Computed values

Within GW (G₀W₀@PBE), wurtzite AlN is found to have a computed min. direct gap of 5.628 eV. Experimentally, it has a band gap of 6.2 eV (2H, direct).
Within WC, trigonal ordered Mg₀.₅Zn₀.₅O (P3m1) ((0001) biaxial strain, ε = -1.5%) is found to have an E_strained − E_unstrained of 3.865 meV/atom and a ⟨σ∥⟩ (tension positive) of -3.130 GPa.
monoclinic NiFeO₂ (C2/m) (uniaxially strained by -1.5% along [010]) was studied in DFT (PBEsol), where its a equals 5.368 Å, its cell length b equals 2.799 Å, its c-axis lattice parameter equals 5.012 Å, its volumetric mass density equals 6.738 g/cm³, its mean NN distance equals 2.068 Å and its minimum first-shell distance around Ni equals 2.082 Å.
Within PET-OMat-S (machine-learned potential), orthorhombic Mo₃NbTaAl (Cmm2) is found to have a lowest Γ-point phonon frequency excluding acoustic modes (imaginary reported as negative) of 43.48 1/cm.
ZrNbZn2 (Amm2) was studied in PET-OMat-S (machine-learned potential), where its cell volume per atom equals 18 Å3/atom.
Within DFT (LDA), cubic Rb₂SbNbO₆ (Fm3̄m) is found to have a cell volume per atom of 13 Å3/atom.
orthorhombic Mo₂WSi₆ (C222) (uniaxially strained by -0.8% along [001]) was studied in DFT (r2SCAN), where its a equals 4.596 Å, its cell length b equals 7.956 Å, its c-axis lattice parameter equals 6.536 Å, its volumetric mass density equals 7.562 g/cm³, its mean NN distance equals 2.542 Å and its minimum first-shell distance around Si equals 2.532 Å.
hexagonal AgLa₃GeS₇ (P6₃) ((0001) biaxial strain, ε = +1%) was studied in DFT (r2SCAN), where its conduction-band effective mass equals 1.07 m₀.
hexagonal ordered W₀.₅Mo₀.₅O₂ (P6̄m2) was studied in PBE+D3(BJ), where its E_f equals -1.9 eV atom⁻¹.
rhombohedral MoTi₄N₅ (R3̄m) was studied in GFN1-xTB (tight binding), where its cell volume per atom equals 10 Å3/atom.
Within DFT (r2SCAN), orthorhombic GeWO₅ (Amm2) is found to have a density of electronic states g(E) within roughly 0.2 eV on either side of the Fermi level of 0.115 states/eV per atom.
orthorhombic TaWSi₂ (Pmc2₁) was studied in DFT (PBEsol), where its cell volume per atom equals 15 Å3/atom.
monoclinic ordered AlP₀.₇₅Sb₀.₂₅ (Cm) (strained +1.2% in shear between [010] and [001]) was studied in LAK (remark: doubtful), where its direction-averaged hole mass mh (harmonic mean) equals 0.313 m₀.
Within DFT (PBE), orthorhombic MoW₂Si₆ (C222) ((100) biaxial strain, ε = +2.4%) is found to have a lowest Γ-point phonon frequency excluding acoustic modes (imaginary reported as negative) of 136.3 1/cm.
Within DFT (r2SCAN), orthorhombic VGeSi (Fdd2) (uniaxially strained by -0.75% along [100]) is found to have a density of electronic states g(E) within roughly 0.2 eV on either side of the Fermi level of 0.498 states/eV per atom, an E_strained − E_unstrained of 0.768 meV/atom and an axial stress under uniaxial loading (tensile positive) of -2.402 GPa.
Within DFT (r2SCAN), spinel Ni₂GeO₄ ((001) biaxial strain, ε = -0.75%) (remark: doubtful) is found to have a conduction-band effective mass of 0.93 m₀.
AuSn3 (Pm-3m) was studied in PBEsol+D3 (remark: without LO-TO splitting), where its highest Γ-point phonon frequency equals 125 1/cm.
orthorhombic AgIrRu₂ (Pmm2) ((001) biaxial strain, ε = +1%) was studied in DFT (PBEsol), where its a equals 2.740 Å, its cell length b equals 17.89 Å, its c-axis lattice parameter equals 4.725 Å, its volumetric mass density equals 14.40 g/cm³, its mean NN distance equals 2.643 Å and its minimum first-shell distance around Ru equals 2.588 Å.
rhombohedral Ir₃La (R3̄m) ((0001) biaxial strain, ε = +0.8%) was studied in DFT (PBEsol), where its cell volume per atom equals 18 Å3/atom.
monoclinic HgCd₅Se₆ (Cm) (uniaxially strained by -1.2% along [100]) was studied in DFT (PBE), where its computed min. direct gap equals 0.359 eV.
Within GFN1-xTB (tight binding), rhombohedral Si₃C (R3m) (uniaxially strained by -3% along [11̄00]) is found to have a computed Eg of 0.0 eV.
TiTaGe2 (P4/mmm) was studied in DFT (PBE), where its basal-plane ρλ equals 7.198 10⁻¹⁶ Ω m² and its c-axis resistivity–mean free path product equals 9.536 10⁻¹⁶ Ω m².
Within PET-OMat-S (machine-learned potential), BaSrZrTiO6 (Pmmm) (at 6 GPa) is found to have a cell volume per atom of 13 Å3/atom.
Within DFT (r2SCAN), orthorhombic ZrNiKF₇ (Cmcm) is found to have a maximum local spin moment of 1.790 Bohr magnetons.
Within DFT (PBEsol), a two-dimensional structure of V₂NiO₆ (under an in-plane biaxial strain of +1%) is found to have a direction-averaged hole mass mh (harmonic mean) of 2.432 m₀, a maximum local spin moment of 1.457 Bohr magnetons, an E_strained − E_unstrained of 0.468 meV/atom and a mean in-plane 2D stress (positive = tensile) of 0.739 N/m.
Within DFT (LDA), cubic perovskite KNiF3 (Pm-3m) is found to have a magnetic moment of 0.0 μB per atom.
Within DFT (LDA), O3-CoNaO₂ (R3̄m) is found to have a bulk modulus of 169 GPa.
In2SSe2 (P-3m1) was studied in PBE+D3(BJ), where its elastic tensor component C44 equals 7.40 GPa and its ν (Hill average) equals 0.304.
Within PET-OMat-S (machine-learned potential), orthorhombic GeSc₂S₂Te₂ (Imm2) is found to have a cell volume per atom of 25 Å3/atom.
Within GW (G₀W₀@PBE), monoclinic Li₂P₃ (C2/m) (under 6 GPa) is found to have a computed min. direct gap of 1.297 eV.
hcp Cu (P63/mmc) was studied in EAM (force field), where its bulk modulus equals 143 GPa. Experimentally, Cu (Fm-3m) has a bulk modulus of 137 GPa (300 K).
Within DFT (r2SCAN), Ba2PdO3 (Immm) (+1.5% biaxial strain in the (001) plane) is found to have a cell volume per atom of 18 Å3/atom. Measurements on unstrained Ba2PdO3 (Immm) find a volume of 17.39 Å³/atom (diffraction).